r2SCAN predicts that Co2Ge3 (C2/c) has an incompressibility of 131 GPa.
r2SCAN predicts that orthorhombic Ba3Pd6Tl5 (Immm, No. 71) has an elastic shear modulus of 14 GPa and a Young's modulus E of 40 GPa.
r2SCAN gives Ti5TaC6 (C2/m) a mass per unit volume of 6.61 g/cm^3, a formation energy with respect to competing phases of -3 meV atom⁻¹, a cohesive energy Ec of 7.40 eV per atom and a Fermi-level density of states of 0.18 per eV per atom.
HSE06, on the structure from r2SCAN+rVV10 predicts that Ca4MnTe5 (I-4) has an optical permittivity ε_opt of 4.20.
r2SCAN+rVV10 gives orthorhombic TlCuTiS3 (Cmcm, No. 63) a theoretical VBM–CBM gap of 0.00 eV.
r2SCAN gives V6MoMn (R-3m) an ωp,mid/ωp,max (principal values) of 0.93, a solar absorptivity of a planar surface of 35 %, a visible light transmission (VLT) at 10 nm film thickness of 17 %, a −Re(ε)/Im(ε) at a wavelength of 633 nm of 0.07, a R at 633 nm of 59 % and a ΔR between polarizations at 633 nm of 1 points.
HSE06 with independent particles, at long wavelengths predicts that Y3GaO6 (Cmc21) has a static-limit birefringence Δn(0) at the HSE06 independent-particle level of 0.029 and a static refractive index (HSE06, independent-particle approximation) of 1.87.
Boltzmann equation in r2SCAN+U, with U's mass set to 58.7 predicts that Cr2UO6 (P-31m) (temperature: 300, grain: 20, mass of: U, mass: 58.7) (remark: without scattering by spins) has a κl,avg (300 K, BTE, r2SCAN+U, mass of one element modified) of 30.96 W m-1 K-1, a κL along the highest-κL direction with one element's mass modified (BTE, r²SCAN+U, 300 K) of 31.41 W m-1 K-1, a lattice thermal conductivity along the least conductive direction at 300 K (BTE, r2SCAN+U, atomic mass of one element modified) of 30.07 W m-1 K-1, a r²SCAN+U Boltzmann-transport phonon thermal conductivity anisotropy factor (maximum/minimum) at 300 K with one element's atomic mass altered of 1.04, an average isotopically pure lattice thermal conductivity at 300 K (BTE, r2SCAN+U, atomic mass of one element modified) of 31.20 W m-1 K-1 and a κ_lat(300 K) along the a axis from the BTE with r2SCAN+U force constants and mass substitution on one element of 31.41 W m-1 K-1.
G₀W₀@PBEsol gives PdGeSe (P213) (start: PBEsol) an inelastic lifetime τ of 2 eV electrons from PBEsol-based G0W0 of 11.4 fs, an electron IMFP at 2 eV from PBEsol-based G0W0 of 4.1 nm, an inelastic lifetime τ of 2 eV holes from PBEsol-based G0W0 of 9.3 fs, a hole inelastic mean free path at 2 eV (G0W0 on top of PBEsol) of 2.6 nm and an electron IMFP at 5 eV from PBEsol-based G0W0 of 0.7 nm.
HSE06+D3 predicts that Zn5SeS4 (I-4m2) has a theoretical VBM–CBM gap of 3.14 eV.
r2SCAN+rVV10 predicts that the (11-20) surface of rhombohedral Sc3AlO6 (R-3, No. 148) has an E_surf of 1.86 J m⁻².
r2SCAN gives the (01-2) surface of triclinic BaGa2SiSe6 (P1, No. 1) an E_surf of 0.46 J m⁻².
G₀W₀@r2SCAN (with r2SCAN's spin-orbit coupling added) predicts that monoclinic MgBe2Se3 (Cc, No. 9) has a theoretical minimum direct band gap (G0W0+SOC) of 4.66 eV and a theoretical G₀W₀+SOC gap difference Eg(direct) − Eg(fundamental) of 0.37 eV.
HSE06 predicts that orthorhombic YAlN2 (Pna2_1, No. 33) has a theoretical VBM–CBM gap of 3.53 eV.
HSE06, on the structure from r2SCAN+U, of the electrons alone, at long wavelengths predicts that melilite Sr2CoSi2O7 has a double refraction of 0.023 and a refr. index of 1.674. In experiments on Sr2CoSi2O7 (P-421m), the refractive index is 1.6766 (at 589 nm, greatest principal value).
the Boltzmann equation for a metal (r2SCAN, scaled by Ziman's formula, with PBEsol's spin-orbit correction) predicts that orthorhombic Ca2YAu3 (Cmcm, No. 63) (spin-orbit: if heavy) has a phonon contribution to the resistivity at 77 K from Ziman's formula with the r2SCAN functional and any spin-orbit coupling (SOC) correction of 5.15 micro-ohm cm.
r2SCAN+DMFT at 600 K with J = 0.3 eV and a fixed double counting predicts that orthorhombic Fe3Co5 (Cmmm, No. 65) (j: 0.3, double counting: fixed, bands: r2scan, kelvin: 600) has a relative change in ρ at one-tenth of the assumed scattering rate of 60 %.
r2SCAN predicts that the (101) surface of tetragonal SrMg2UN4 (I-42m, No. 121) has an E_surf of 0.96 J m⁻².
r2SCAN predicts that the (213) surface of tetragonal Co5B2P (I4/mcm, No. 140) has an E_surf of 2.05 J m⁻².
r2SCAN+rVV10 predicts that tetragonal Cs2Ag2ZrSe4 (P4_2/mcm, No. 132) (temperature: 300) has a c-axis phonon thermal conductivity κph at T = 300 K (Boltzmann transport equation, r²SCAN meta-GGA) of 0.58 W m-1 K-1.
r2SCAN predicts that orthorhombic YRhGa3Ge (Cmcm, No. 63) has a magnetization M of 0.00 μB per atom.
r2SCAN predicts that tetragonal ThCr2Si2 (I4/mmm, No. 139) has a site magnetic moment (max.) of 3.01 Bohr magnetons, a saturation magnetisation μ_0M_s of 0.00 T, an abs(P(EF)) of 0.00 % and an energy change from FM to the most stable non-FM ordering of -333 meV per magnetic atom. Experimentally, it has an ordered moment of 1.2 μB (for Cr, give or take 0.15, at 1.5 K, by neutron diffraction, on a powder).
r2SCAN predicts that TiGeO4 (Cmmm) has a mass per unit volume of 5.15 g/cm^3, a formation energy with respect to competing phases of 14 meV atom⁻¹ and a cohesive energy Ec of 5.85 eV per atom.
AMSET without the carriers' screening of phonons (r2SCAN's bands fitted to HSE06's, without spin-orbit coupling) gives cubic antiperovskite Ca3SbN (temperature: 600, bands: hse06, carriers: holes, doping: 19) an AMSET hole drift mobility at T = 600 K of 36 cm²/(V s), a hole mobility μh at 600 K along the second-highest-mobility axis (AMSET) of 36 cm²/(V s), a polar optical phonon (POP) fraction of intrinsic hole scattering at 600 K of 99 %, a Fröhlich scattering rate for holes in the pristine material at 600 K of 139.0 per ps, a hole drift mobility μ computed using AMSET at a carrier density of 10¹⁹ cm⁻³ and 600 K of 32 cm²/(V s) and a p-type conductivity at p = 10¹⁹ cm⁻³ and 600 K (AMSET) of 52 S/cm.
r2SCAN+rVV10 predicts that monoclinic ScGeTe3 (P2_1/m, No. 11) has a V/N of 29.7 A^3/atom.
r2SCAN+DMFT at 600 K with a fixed double counting gives rhombohedral Fe5Ga2Si (R-3m, No. 166) (double counting: fixed, bands: r2scan, kelvin: 600) a relative change in ρ at one-tenth of the assumed scattering rate of 44 % and a κe(600 K) from paramagnetic DMFT of 8.5 W m-1 K-1.
HSE06 gives tetragonal AgAl3As2Se2 (P-4m2, No. 115) an a-axis lattice thermal conductivity at 300 K (BTE, HSE06) of 4.14 W m-1 K-1, a lattice thermal conductivity along the b axis at 300 K from the Boltzmann transport equation with HSE06 of 4.14 W m-1 K-1, a κL along c at 300 K (HSE06, phonon BTE) of 1.36 W m-1 K-1, a phonon mean free path at 50% cumulative lattice thermal conductivity at 300 K (BTE, HSE06) of 16.9 nm, an average lattice thermal conductivity without isotope scattering at 300 K from the Boltzmann transport equation using HSE06 of 3.23 W m-1 K-1 and a 4-phonon scattering normalised by total scattering for heat-transporting modes at 300 K (phonon Boltzmann equation, HSE06 hybrid DFT) of 21.4 %.
r2SCAN+rVV10 gives Li2Tl2GeTe4 (C222) an elastic shear modulus of 5 GPa and a Young's modulus E of 12 GPa.
Boltzmann equation in PET-OMat, on a structure that the potential relaxed and DFT didn't predicts that tetragonal FeCrTeO6 (P4_2nm, No. 102) (temperature: 300) (remark: without scattering by spins) has a MLIP-BTE κl ∥ b at 300 K of 20.38 W m-1 K-1 and a c-axis lattice thermal conductivity at 300 K from the Boltzmann transport equation with a machine-learned potential of 26.64 W m-1 K-1.
derived from AMSET without the carriers' screening of phonons (r2SCAN's bands fitted to HSE06's, with spin-orbit coupling), and from the phonons' Boltzmann equation (r2SCAN) predicts that tetragonal Ag2BeGeO4 (I-4, No. 82) has a maximum p-type thermoelectric figure of merit at 300 K (calculated κL) of 0.068.
r2SCAN gives the (001) surface of tetragonal CeCr2Si2C (P4/mmm, No. 123) an E_surf of 1.63 J m⁻².
r2SCAN+rVV10 gives the (011) surface of orthorhombic YWN2 (Pnma, No. 62) a work function φ of 2.42 eV.